First-principles data

* WTa2N3 (space group P-6): DFT-r2SCAN density of states within about 0.2 eV of the Fermi energy 0.360 states/eV per atom, Hill shear modulus 146.6 GPa, E_VRH 383.0 GPa, single-crystal elastic constant C11 493.0 GPa, single-crystal elastic constant C12 264.7 GPa, single-crystal elastic constant C13 209.8 GPa
* hexagonal titanium diboride, -1% (0001) biaxial strain: DFT-PBEsol density of states within about 0.2 eV of the Fermi energy 0.128 states/eV per atom, direction-averaged Drude plasma frequency 3.775 eV, bare in-plane plasma frequency ω_p,ab 3.874 eV, Drude plasma energy ħω_p along the c axis 3.568 eV, direction-averaged ρλ 22.35 10⁻¹⁶ Ω m², ρλ perpendicular to the c-axis 20.55 10⁻¹⁶ Ω m²
* NbZr2HfN4 (space group I-4m2): DFT-r2SCAN density of states within about 0.2 eV of the Fermi energy 0.384 states/eV per atom, Hill shear modulus 156.1 GPa, E_VRH 394.9 GPa, single-crystal elastic constant C11 598.9 GPa, single-crystal elastic constant C12 122.4 GPa, single-crystal elastic constant C13 120.3 GPa
* L12 SnPt3: WC density of states within about 0.2 eV of the Fermi energy 0.308 states/eV per atom, mean magnitude of the group velocity on the Fermi surface 3.121 10⁵ m/s
* diplatinum silicide (Pt2Si) (space group I4/mmm), (001) plane strained biaxially by +3%, remaining dimensions unchanged: DFT-r2SCAN density of states within about 0.2 eV of the Fermi energy 0.334 states/eV per atom, mean magnitude of the group velocity on the Fermi surface 8.341 10⁵ m/s, direction-averaged Drude plasma frequency 6.920 eV, bare in-plane plasma frequency ω_p,ab 5.933 eV, Drude plasma energy ħω_p along the c axis 8.558 eV, direction-averaged ρλ 11.21 10⁻¹⁶ Ω m²
* Zr2TiC3 (space group P-3m1): rev-vdW-DF2 density of states within about 0.2 eV of the Fermi energy 0.153 states/eV per atom
* cadmium germanium nitride (CdGeN2) (space group R3m): rSCAN density of states within about 0.2 eV of the Fermi energy 0.121 states/eV per atom
* CuLi2P (space group P6_3/mmc): DFT (LDA) density of states within about 0.2 eV of the Fermi energy 0.090 states/eV per atom
* Zn2SrGe2 (space group I4/mmm): RPBE density of states within about 0.2 eV of the Fermi energy 0.210 states/eV per atom
* Ti2CGe MAX phase (space group P6_3/mmc), 12 GPa: DFT (LDA) density of states within about 0.2 eV of the Fermi energy 0.349 states/eV per atom
* alpha-tin (space group Fd-3m), -3% (001) biaxial strain: PBE+SOC density of states within about 0.2 eV of the Fermi energy 0.071 states/eV per atom
* ordered Sn0.5Ge0.5 (space group F-43m), +0.8% (001) biaxial strain: DFT-r2SCAN density of states within about 0.2 eV of the Fermi energy 0.016 states/eV per atom, ΔE vs. the undeformed cell 0.903 meV/atom, average in-plane stress (σ_xx + σ_yy)/2 (tensile > 0) 0.716 GPa
* Ti (space group P6/mmm): DFT-PBEsol density of states within about 0.2 eV of the Fermi energy 0.948 states/eV per atom, mean magnitude of the group velocity on the Fermi surface 2.320 10⁵ m/s, direction-averaged Drude plasma frequency 3.254 eV, bare in-plane plasma frequency ω_p,ab 3.244 eV, Drude plasma energy ħω_p along the c axis 3.272 eV, direction-averaged ρλ 13.93 10⁻¹⁶ Ω m² [measured: Ti (P63/mmc): plasma energy 2.52 eV (Drude fit by eye to infrared optical constants)]
* HfZr2N3 (space group P-3m1), using the Zr2TiN3 cell parameters: WC density of states within about 0.2 eV of the Fermi energy 0.279 states/eV per atom
* In2Zn (space group Fm-3m): DFT-r2SCAN density of states within about 0.2 eV of the Fermi energy 0.340 states/eV per atom, Hill shear modulus 14.97 GPa, E_VRH 40.83 GPa, single-crystal elastic constant C11 71.99 GPa, single-crystal elastic constant C12 38.75 GPa, single-crystal elastic constant C44 13.96 GPa
* α-yttrium dicarbide, strained +0.75% in shear between [001] and [100]: DFT-r2SCAN density of states within about 0.2 eV of the Fermi energy 0.241 states/eV per atom, mean magnitude of the group velocity on the Fermi surface 9.735 10⁵ m/s, direction-averaged Drude plasma frequency 7.130 eV, direction-averaged ρλ 10.40 10⁻¹⁶ Ω m²